DFT results

Task: estimate the DFT-PBE result for Ti3V2Si3 (P63/mcm) (+1.5% biaxial strain in the (10-10) plane).
Answer: mean atomic volume 15 Å3/atom

Q: What does PET-OMat-S+D3(BJ) (machine-learned potential) give for tetragonal YInAl2N4 (P4/mmm, No. 123)?
A: The mean atomic volume is 11 Å3/atom.

Task: estimate the DFT-PBE result for AlBNP (P3m1) (+1% biaxial strain in the (0001) plane).
Answer: mean atomic volume 12 Å3/atom

Task: estimate the rigid-ion Morse (force field) result for tetragonal Sn3GeO8 (I-42m, No. 121) (at 5 GPa).
Answer: mean atomic volume 11 Å3/atom

Q: What does PET-OMat-S (machine-learned potential) give for monoclinic Hf2TiGeSi4 (Pm, No. 6) (+1.2% uniaxial strain along [010])?
A: The mean atomic volume is 17 Å3/atom.

Task: estimate the PET-OMat-S (machine-learned potential) result for tetragonal SnPbSi2Ge4 (I-4, No. 82) (+2% biaxial strain in the (001) plane).
Answer: mean atomic volume 27 Å3/atom

Q: What does DFT-PBE give for tetragonal FePtNi3 (I4mm, No. 107) (+2% biaxial strain in the (001) plane)?
A: The mean atomic volume is 12 Å3/atom.

Task: estimate the PET-OMat-S (machine-learned potential) result for Ag2BaSnS4 (C2/m).
Answer: mean atomic volume 24 Å3/atom
When Ag2BaSnS4 (I222) is measured, the volume is 24.78 Å³/atom (diffraction).

Task: estimate the DFT-PBE result for cubic TaRu2 (Fd-3m, No. 227).
Answer: mean atomic volume 16 Å3/atom

Q: What does PET-MAD-S 1.6 (machine-learned potential) give for trigonal CaZn2Sb2 (P-3m1, No. 164)?
A: The mean atomic volume is 25 Å3/atom.
When it is measured, the volume is 25.50 Å³/atom (diffraction).

Task: estimate the DFT-PBEsol result for orthorhombic NbWCN (Pmm2, No. 25).
Answer: mean atomic volume 10 Å3/atom

Task: estimate the r2SCAN+rVV10 result for hexagonal IrAl3 (P-6m2, No. 187).
Answer: mean atomic volume 15 Å3/atom

Task: estimate the SevenNet-0 (machine-learned potential) result for trigonal Ba2TiVS6 (P-3m1, No. 164) (+2% biaxial strain in the (0001) plane).
Answer: mean atomic volume 24 Å3/atom

Task: estimate the MACE-MPA-0 (machine-learned potential) result for Zr5Te2Se2 (C2/m) (-1% biaxial strain in the (100) plane).
Answer: mean atomic volume 24 Å3/atom

Q: What does GFN1-xTB (tight binding) give for trigonal Sn7Si5 (P3m1, No. 156) (-2% biaxial strain in the (0001) plane)?
A: The mean atomic volume is 28 Å3/atom.

Q: What does r2SCAN+D4 give for Ga3AlAs3P (Amm2)?
A: The mean atomic volume is 22 Å3/atom.

Q: What does PET-OMAD-S (machine-learned potential) give for tetragonal TiCoCuAl (P4mm, No. 99) (+1% uniaxial strain along [100])?
A: The mean atomic volume is 13 Å3/atom.

Task: estimate the MACE-MPA-0+D3(BJ) (machine-learned potential) result for Ga3AsP2O12 (C2) (-0.8% biaxial strain in the (100) plane).
Answer: mean atomic volume 13 Å3/atom

Q: What does PBE+D3(BJ) give for trigonal titanium(IV) sulfide (P-3m1, No. 164)?
A: The mean atomic volume is 18 Å3/atom.
Experimentally, TiS2 (P-3m1) has a volume of 19.14 Å³/atom (diffraction).

Task: estimate the PET-MAD-S 1.6 (machine-learned potential) result for cubic magnesium scandium sulfide (Fd-3m, No. 227).
Answer: mean atomic volume 22 Å3/atom
Measurements on MgSc2S4 (Fd-3m) find a volume of 21.43 Å³/atom (diffraction).

Task: estimate the DFT-PBE result for orthorhombic Ti3N2O3 (Cmc2_1, No. 36) (+0.8% biaxial strain in the (001) plane).
Answer: mean atomic volume 12 Å3/atom

Q: What does SevenNet-l3i5 (machine-learned potential) give for YLaO3 (P3m1)?
A: The mean atomic volume is 15 Å3/atom.

Q: What does DFT-PBE give for 1T-palladium ditelluride (at 4 GPa)?
A: The mean atomic volume is 24 Å3/atom.
Experiment gives PdTe2 (P-3m1) at ambient pressure a volume of 23.90 Å³/atom (113 K, diffraction).

Task: estimate the DFT-PBEsol result for tetragonal bismuth (P4/nmm, No. 129) (at 1.5 GPa).
Answer: mean atomic volume 32 Å3/atom
As measured, Bi (R-3m) at ambient pressure has a volume of 35.39 Å³/atom (diffraction).

Task: estimate the DFT-PBE result for tetragonal RhPtPb4 (I422, No. 97).
Answer: mean atomic volume 24 Å3/atom

Q: What does rSCAN give for hexagonal tin antimonide (P-6m2, No. 187)?
A: The mean atomic volume is 27 Å3/atom.
In the lab, SnSb (Fm-3m) shows a volume of 28.79 Å³/atom (diffraction).

Task: estimate the DFT-PBE result for CuBiO2 (P3m1) (at 4 GPa).
Answer: mean atomic volume 16 Å3/atom

Task: estimate the DFT-PBE result for hexagonal Ga2ScN3 (P6_3mc, No. 186) (+2.4% uniaxial strain along [11-20]).
Answer: mean atomic volume 13 Å3/atom

Task: estimate the PET-OMAD-S (machine-learned potential) result for chalcopyrite MgSiP2 (I-42d) (+3% biaxial strain in the (001) plane).
Answer: mean atomic volume 21 Å3/atom
Measurements on unstrained MgSiP2 (I-42d) find a volume of 20.65 Å³/atom (diffraction).

Q: What does DFT-PBE give for S (P3221) (remark: doubtful)?
A: The mean atomic volume is 34 Å3/atom.
Experimentally, S (Fddd) has a volume of 25.78 Å³/atom (diffraction).

Task: estimate the DFT (r2SCAN) result for trigonal InGaAs2 (P3m1, No. 156) (+1.6% biaxial strain in the (0001) plane).
Answer: mean atomic volume 26 Å3/atom

Task: estimate the DFT-PBE result for rhombohedral Pb2TeS (R-3m, No. 166).
Answer: mean atomic volume 31 Å3/atom